First-principles data

| Compound | Space group | System | Method | Remark | Result | experiment |
|---|---|---|---|---|---|---|
| BeHgS2 | P3m1 | - | PET-MAD-S 1.6 (machine-learned potential) | - | elastic stiffness coefficient c44 27.07 GPa; ν (Hill average) 0.312; polycrystalline longitudinal sound velocity 4.303 km/s; v_t (polycrystal) 2.251 km/s; Θ_D (elastic) 278.0 K | - |
| Au₂PdIn | P3m1 | - | PET-OMAD-S (machine-learned potential) | - | elastic stiffness coefficient c44 48.44 GPa; ν (Hill average) 0.407; polycrystalline longitudinal sound velocity 3.299 km/s; v_t (polycrystal) 1.303 km/s; Θ_D (elastic) 169.2 K | - |
| LiRuGa₂ | Fm3̄m | - | DFT (PBEsol) | - | elastic stiffness coefficient c44 95.37 GPa; ν (Hill average) 0.337 | - |
| CaNi₂Ge₂ | I4/mmm | - | PET-OMAD-S (machine-learned potential) | - | elastic stiffness coefficient c44 45.33 GPa; ν (Hill average) 0.323; polycrystalline longitudinal sound velocity 4.787 km/s; v_t (polycrystal) 2.448 km/s; Θ_D (elastic) 323.6 K | - |
| rutile GeO₂ | - | - | PET-OMAD-S (machine-learned potential) | - | elastic stiffness coefficient c44 145.7 GPa; Γ-point frequency of the computational cell's topmost phonon branch 810.3 cm^-1; ν (Hill average) 0.260; polycrystalline longitudinal sound velocity 8.082 km/s; v_t (polycrystal) 4.604 km/s; Θ_D (elastic) 721.4 K | C44 = 161.5 GPa (rutile structure, 298 K), Poisson's ratio = 0.26 (tetragonal, isotropic average), longitudinal speed of sound = 8.56 km/s (rutile, 293 K, Hill average of single-crystal elastic constants, ultrasonic pulse), transverse speed of sound = 4.9 km/s (rutile, 298 K), Debye temperature = 773.3 K (rutile, 293 K, from elastic constants, Hill average of single-crystal elastic constants, ultrasonic pulse) |
| 3R-CuRhO₂ | - | - | PET-OMAD-S (machine-learned potential) | - | elastic stiffness coefficient c44 20.47 GPa; ν (Hill average) 0.406; polycrystalline longitudinal sound velocity 5.620 km/s; v_t (polycrystal) 2.239 km/s; Θ_D (elastic) 334.5 K | - |
| B2 CuPd | Pm-3m | - | DFT (PBE) | - | elastic stiffness coefficient c44 90.68 GPa; directionally averaged bare plasma frequency 5.665 eV; orientation-averaged ρλ product 9.695 10⁻¹⁶ Ω m²; ν (Hill average) 0.366 | - |
| NiAs-type NiTe | P63/mmc | - | SevenNet-0 (machine-learned potential) | - | elastic stiffness coefficient c44 5.63 GPa; ν (Hill average) 0.449; polycrystalline longitudinal sound velocity 3.894 km/s; v_t (polycrystal) 1.183 km/s; Θ_D (elastic) 151.8 K | - |
| α-cristobalite SiO₂ | - | at 3 GPa | PET-OMAD-S (machine-learned potential) | - | elastic stiffness coefficient c44 67.92 GPa; ν (Hill average) 0.029; polycrystalline longitudinal sound velocity 5.420 km/s; v_t (polycrystal) 3.774 km/s; Θ_D (elastic) 526.7 K | SiO2 (P3121) at ambient pressure: transverse speed of sound = 4.09 km/s (295 K, Voigt-Reuss-Hill average of measured elastic constants); SiO2 (P43212) at ambient pressure: C44 = 67.2 GPa (Brillouin scattering); SiO2 (amorphous) at ambient pressure: longitudinal speed of sound = 5968 m/s (293 K, fused silica); SiO2 (cristobalite, P41212) at ambient pressure: Debye temperature = 475 K (low-temperature limit); SiO2 (α-cristobalite, P41212) at ambient pressure: Poisson's ratio = -0.16 (average over directions) |
| MoB₂ | P6₃/mmc | - | PET-OMAD-S (machine-learned potential) | - | elastic stiffness coefficient c44 207.3 GPa; ν (Hill average) 0.204; polycrystalline longitudinal sound velocity 8.783 km/s; v_t (polycrystal) 5.355 km/s; Θ_D (elastic) 836.9 K | MoB2 (phase not stated): Debye temperature = 534 K (calorimetric, low-temperature heat capacity) |
| Nb₂WCN₂ | P3m1 | - | PET-MAD-S 1.6 (machine-learned potential) | - | elastic stiffness coefficient c44 203.3 GPa; ν (Hill average) 0.210; polycrystalline longitudinal sound velocity 7.219 km/s; v_t (polycrystal) 4.372 km/s; Θ_D (elastic) 650.4 K | - |
| Ta3TiC2 | P3m1 | - | PET-OMat-S (machine-learned potential) | doubtful: the cell is unstable against strain in DFT | elastic stiffness coefficient c44 71.13 GPa; ν (Hill average) 0.295; polycrystalline longitudinal sound velocity 5.237 km/s; v_t (polycrystal) 2.824 km/s; Θ_D (elastic) 391.7 K | - |
| Sc₂C | P3̄m1 | - | DFT (PBEsol) | - | elastic stiffness coefficient c44 -3.73 GPa | - |
| TiRuAgGa | I4̄m2 | fixed TiRuAgAl cell | PET-MAD-S 1.6 (machine-learned potential) | - | elastic stiffness coefficient c44 63.28 GPa; ν (Hill average) 0.378 | - |
| GaAl₂P₂As | I4̄m2 | - | PET-OMAD-S (machine-learned potential) | - | elastic stiffness coefficient c44 52.34 GPa; ν (Hill average) 0.274; empirical Vickers hardness estimate 6.104 GPa; polycrystalline longitudinal sound velocity 6.173 km/s; v_t (polycrystal) 3.442 km/s; Θ_D (elastic) 412.7 K | - |
| wurtzite InN | P63mc | -1% uniaxial strain along [0001] | DFT (PBEsol) | - | elastic stiffness coefficient c44 48.47 GPa; energy difference ΔE with respect to the unstrained lattice 0.835 meV atom⁻¹; longitudinal stress in uniaxial tension (+) or compression (−) -1.683 GPa; ν (Hill average) 0.328; polycrystalline longitudinal sound velocity 5.488 km/s; v_t (polycrystal) 2.776 km/s | InN (P63mc): C44 = 55 GPa (film, grazing-incidence inelastic x-ray scattering) |
| LaSe | Fm3̄m | fixed LaS cell | DFT (PBE) | - | elastic stiffness coefficient c44 12.99 GPa; ν (Hill average) 0.344 | - |
| w-BN | P63mc | at 8 GPa | PET-OMAD-S (machine-learned potential) | - | elastic stiffness coefficient c44 320.0 GPa; ν (Hill average) 0.149; polycrystalline longitudinal sound velocity 15.83 km/s; v_t (polycrystal) 10.17 km/s; Θ_D (elastic) 1855 K | BN (F-43m): Poisson's ratio = 0.12 (single crystal, dense-aggregate value from single-crystal elastic constants); BN (w-BN (wurtzite), P63mc) at ambient pressure: Debye temperature = 1460 K; BN (wurtzite, P63mc) at ambient pressure: longitudinal speed of sound = 16000 m/s, or 16 km/s (orientational average, inelastic X-ray scattering), transverse speed of sound = 11450 m/s (orientational average, inelastic X-ray scattering) |
| HfWN₂ | P6̄m2 | - | PET-OMat-S (machine-learned potential) | - | elastic stiffness coefficient c44 171.5 GPa; ν (Hill average) 0.243; polycrystalline longitudinal sound velocity 6.171 km/s; v_t (polycrystal) 3.595 km/s; Θ_D (elastic) 533.6 K | - |
| rock-salt ScBi | - | - | revTPSS | - | elastic stiffness coefficient c44 20.25 GPa; ν (Hill average) 0.276; polycrystalline longitudinal sound velocity 3.684 km/s; v_t (polycrystal) 2.048 km/s; Θ_D (elastic) 227.3 K | - |
| GaBP2 | R3m | - | PET-OMAD-S (machine-learned potential) | - | elastic stiffness coefficient c44 58.04 GPa; ν (Hill average) 0.251; empirical Vickers hardness estimate 9.788 GPa; polycrystalline longitudinal sound velocity 7.159 km/s; v_t (polycrystal) 4.128 km/s; Θ_D (elastic) 546.7 K | - |
| GaP | - | - | DFT (PBEsol) | - | elastic stiffness coefficient c44 67.52 GPa; ν (Hill average) 0.243; empirical Vickers hardness estimate 8.020 GPa; polycrystalline longitudinal sound velocity 6.131 km/s; v_t (polycrystal) 3.570 km/s; Θ_D (elastic) 433.9 K | C44 = 70.33 GPa (single crystal, 300 K), Poisson's ratio = 0.31 (single crystal), Knoop hardness = 945 kgf/mm² (zincblende), longitudinal speed of sound = 6.32 km/s (298 K), transverse speed of sound = 3.75 km/s, Debye temperature = 444 K (from elastic constants) |
| YVO₄ | I4₁/amd | - | PET-OMAD-S (machine-learned potential) | - | elastic stiffness coefficient c44 43.22 GPa; ν (Hill average) 0.335; polycrystalline longitudinal sound velocity 6.814 km/s; v_t (polycrystal) 3.397 km/s; Θ_D (elastic) 480.9 K | C44 = 48.2 GPa (zircon, 300 K, ultrasonic); YVO4 (I41/amd): Poisson's ratio = 0.33 (single crystal, Nd-doped) |
| NbRuCo₂ | P4/mmm | - | SevenNet-l3i5 (machine-learned potential) | - | elastic stiffness coefficient c44 58.46 GPa; ν (Hill average) 0.414; polycrystalline longitudinal sound velocity 5.218 km/s; v_t (polycrystal) 1.994 km/s; Θ_D (elastic) 284.6 K | - |